Crystal & Symmetry & Method & Result & measured \\
\hline
Cd4As2Br3 & Pa-3 & r2SCAN0 & a-axis length 12.728 angstrom & a = 12.625 Å (150 K, diffraction) \\
akimotoite (MgSiO3) & R-3 & LAK & a-axis length 4.737 angstrom; unit-cell parameter c 13.556 angstrom & a = 4.728, c = 13.559 Å (ilmenite type) \\
orthorhombic NaBaP3O9 & P212121, No. 19 & r2SCANh & a-axis length 5.769 angstrom; length of lattice vector b 11.071 angstrom; unit-cell parameter c 12.300 angstrom & a = 5.785, b = 11.055, c = 12.278 Å (diffraction, on the paper's own axes) \\
trigonal europium magnesium antimonide (EuMg2Sb2) & P-3m1, No. 164 & r2SCAN+D4 & a-axis length 4.686 angstrom; unit-cell parameter c 7.672 angstrom & a = 4.653, c = 7.667 Å (trigonal CaAl2Si2-type, single crystal, 6.6 K, single-crystal neutron diffraction) \\
RbC8 & Fddd & DFT-r2SCAN & a-axis length 4.950 angstrom; length of lattice vector b 8.574 angstrom; unit-cell parameter c 22.634 angstrom & a = 4.95, c = 22.78 Å (on the paper's own axes) \\
C14 Laves phase HfMn2 & - & PBE0 & a-axis length 5.407 angstrom; unit-cell parameter c 8.618 angstrom & a = 4.995, c = 8.213 Å (diffraction) \\
zinc-blende MgS & - & HSE06+D3 & a-axis length 5.593 angstrom & a = 5.62 Å (zincblende) \\
cubic beryllium carbide (Be2C) & Fm-3m, No. 225 & r2SCANh & a-axis length 4.314 angstrom & a = 4.34 Å (CaF2 type) \\
η′-Cu6Sn5 & - & DFT-PBEsol & a-axis length 10.916 angstrom; length of lattice vector b 7.238 angstrom; unit-cell parameter c 9.781 angstrom; angle β between lattice vectors a and c 98.63 ° & a = 11.022, b = 7.282, c = 9.827 Å (on the paper's own axes) \\
HfAg & P4/nmm & DFT-r2SCAN & a-axis length 3.423 angstrom; unit-cell parameter c 6.592 angstrom & - \\
rhombohedral KBO2 & R-3c, No. 167 & AM05 & a-axis length 12.786 angstrom; unit-cell parameter c 7.471 angstrom & a = 12.76, c = 7.34 Å (X-ray diffraction) \\
rhombohedral Na3Sn2ClF6 & R-3c, No. 167 & PBE+D3 & a-axis length 5.742 angstrom; unit-cell parameter c 43.148 angstrom & a = 5.741, c = 43.503 Å (296 K, X-ray diffraction) \\
monoclinic ZnB12O14(OH)10 & P21/c, No. 14 & vdW-DF2 & a-axis length 11.801 angstrom; length of lattice vector b 8.672 angstrom; unit-cell parameter c 8.862 angstrom; angle β between lattice vectors a and c 102.53 ° & - \\
hexagonal nickel molybdenum oxide (Ni2Mo3O8) & P63mc, No. 186 & revPBE & a-axis length 5.801 angstrom; unit-cell parameter c 10.076 angstrom & a = 5.757, c = 9.88 Å (300 K, powder diffraction) \\
AlB2-type CrB2 & P6/mmm, No. 191 & optB86b-vdW & a-axis length 2.950 angstrom; unit-cell parameter c 3.039 angstrom & a = 2.971, c = 3.068 Å (powder, 300 K, X-ray diffraction) \\
B1 NaI & - & rVV10 & a-axis length 6.447 angstrom & a = 6.462 Å (NaCl structure) \\